{"formula": "MoO6Sr2V", "sg": "I4/m", "xc": "r²SCAN+U", "calculated lowest direct bandgap [eV]": 0.84}
{"formula": "Sr2CrRuO6", "sg": "R-3", "xc": "r²SCAN+rVV10", "magnetic moment per atom [Bohr magnetons per atom]": 0.0}
{"formula": "Br4CoCuSe2", "sg": "Cc", "xc": "r²SCAN+rVV10", "ΔH_f [eV/atom]": -0.3}
{"formula": "SmPtH5", "sg": "Pmc21", "xc": "r²SCAN", "remark": "4f moments left out", "magnetic moment per atom [Bohr magnetons per atom]": 0.0}
{"formula": "NNbPTa2", "sg": "Cmcm", "xc": "r²SCAN", "volume [Å³/atom]": 14}
{"formula": "AlCoCrFe", "sg": "F-43m", "xc": "r²SCAN", "mass density [g/cm3]": 6.80, "decomposition energy ΔE_d (compound minus competing phases) [meV atom⁻¹]": 173, "crystal binding energy relative to isolated atoms [eV/atom]": 4.22, "density of states at the Fermi level [per eV per atom]": 0.15}
{"formula": "GeOS", "sg": "Pmc21", "xc": "r²SCAN+D4", "ΔH_f [eV/atom]": -1.1}
{"formula": "rock-salt SZn", "sg": "Fm-3m", "xc": "HSE", "magnetic moment per atom [Bohr magnetons per atom]": 0.0}
{"formula": "CuMn2Se4", "sg": "Fd-3m", "case": "transition: Curie", "xc": "PBE force theorem, mean field", "mean-field Curie temperature from the magnetic force theorem [K]": 226}
{"formula": "B4Ir9La2Pb2", "sg": "P6/mmm", "xc": "r²SCAN", "ΔH_f [eV/atom]": -0.5}
{"formula": "BaGeNa2O4", "sg": "I-42m", "xc": "the RPA on the volume (on PBEsol's orbitals)", "RPA atomic volume [Å³/atom]": 14.83}
{"formula": "RbCdIn2P3", "sg": "P63/mmc", "xc": "HSE", "calculated lowest direct bandgap [eV]": 0.59}
{"formula": "Br6Ir4Se3", "sg": "P1", "xc": "r²SCAN+D4", "mass density [g/cm3]": 8.11, "decomposition energy ΔE_d (compound minus competing phases) [meV atom⁻¹]": 56}
{"formula": "LuRhZn", "sg": "Pnma", "xc": "r²SCAN", "magnetic moment per atom [Bohr magnetons per atom]": 0.0}
{"formula": "Hf3TiNi2", "sg": "Fd-3m", "xc": "r²SCAN", "magnetic moment per atom [Bohr magnetons per atom]": 0.0}
{"formula": "Ba2CoCu2O2S2", "sg": "I4/mmm", "xc": "r²SCAN", "ΔH_f [eV/atom]": -1.5}
{"formula": "Na2Sr(OH)2S·6H2O", "sg": "Pm", "xc": "r²SCAN+rVV10", "volume [Å³/atom]": 9}
{"formula": "MgO6V2", "sg": "C2", "xc": "r²SCAN+U", "volume [Å³/atom]": 22, "measured": "MgO6V2 (C2/m): volume = 11.28 Å³/atom (diffraction)"}
{"formula": "As2MoNa2Pd", "sg": "P-4m2", "xc": "r²SCAN", "mass density [g/cm3]": 5.50, "decomposition energy ΔE_d (compound minus competing phases) [meV atom⁻¹]": -1, "crystal binding energy relative to isolated atoms [eV/atom]": 3.41, "density of states at the Fermi level [per eV per atom]": 0.32}
{"formula": "BGdO3", "sg": "Pbcm", "xc": "GGA-PBE", "volume [Å³/atom]": 10, "measured": "BGdO3 (P63/mmc): volume = 12.60 Å³/atom (diffraction)"}
{"formula": "O6Pb2TiZr", "sg": "P4mm", "xc": "GGA-PBE", "magnetic moment per atom [Bohr magnetons per atom]": 0.0}
{"formula": "HO2Sc", "sg": "Cmc21", "xc": "r²SCAN+rVV10", "calculated difference between the minimum direct gap and the fundamental band gap of the freestanding monolayer [eV]": 0.00, "depth of the highest occupied state below the vacuum level in an isolated layer [eV]": 5.47, "vacuum potential step across an isolated monolayer [eV]": 0.00, "calculated ΔE_g (free-standing 1L − bulk) [eV]": -0.26, "2D magnetization M_2D of a freestanding layer [μB per nm²]": 0}
{"formula": "BHNi2", "sg": "I4/mcm", "xc": "r²SCAN", "mass density [g/cm3]": 7.64, "decomposition energy ΔE_d (compound minus competing phases) [meV atom⁻¹]": 114, "crystal binding energy relative to isolated atoms [eV/atom]": 4.56, "density of states at the Fermi level [per eV per atom]": 0.19}
{"formula": "Br2Cl4LiV2", "sg": "Pnn2", "xc": "r²SCAN", "mass density [g/cm3]": 3.46, "decomposition energy ΔE_d (compound minus competing phases) [meV atom⁻¹]": 39, "crystal binding energy relative to isolated atoms [eV/atom]": 3.67, "density of states at the Fermi level [per eV per atom]": 0.35}